DFT results

GaAlBi2 (P3m1), +3% biaxial strain in the (0001) plane, other dimensions held by WC (remark: doubtful) → density of states N(E) averaged over approximately E_F ± 0.2 eV 0.058 states/eV per atom
YAl3 (Fm-3m) by PBEsol → volumetric mass density 3.609 g cm⁻³, mean nearest-neighbor separation 2.939 Å, unit cell dimension a 6.787 Å, average nearest-neighbor distance at the 8-coordinate Al site 2.939 Å; vs experiment: YAl3 (hexagonal, high-temperature): density 3.6 g/cm³
rock-salt sodium fluoride (No. 225) by PBEsol (remark: without LO-TO splitting) → highest-frequency Γ mode without LO–TO splitting 245 cm⁻¹; vs experiment: highest zone-centre phonon 250.5 cm⁻¹
NaNbO3 (R3m) by PBE0 → calculated lowest direct band-gap energy E_dir 5.576 eV; vs experiment: NaNbO3 (Pbcm): smallest direct gap 4.45 eV (295 K, spectroscopic ellipsometry)
NbS8TaW2 (No. 65) by LDA → density of states N(E) averaged over approximately E_F ± 0.4 eV 0.441 states/eV per atom
silver(I) selenide (No. 139) by PBE+D3(BJ) → lowest q = 0 optical phonon frequency ν_opt (minus sign if imaginary) 84.49 cm⁻¹
CsF6HfRb (No. 156) by optB88-vdW → calculated bandgap 7.4 eV
Pd2NiCd (Pmm2), no spin by LDA+SOC (remark: doubtful) → density of states N(E) averaged over approximately E_F ± 0.4 eV 0.947 states/eV per atom
Si4Ta3Zr (No. 25) by MACE-MPA-0 (machine-learned potential) (remark: doubtful: it relaxed to a cell whose proportions differ from the given one's by over 8%) → formation energy per atom -0.3 eV/atom
Co3Mn3S8 (No. 166), -1.2% (0001) biaxial strain by BLYP → magnetization M 0.4 μB/atom
InVO3 (Pnma) by PET-OMat-S (machine-learned potential) → volume per atom 11 A^3/atom
CdHgCl4 (C2/m) by r2SCAN+D3(BJ) → volume per atom 25 A^3/atom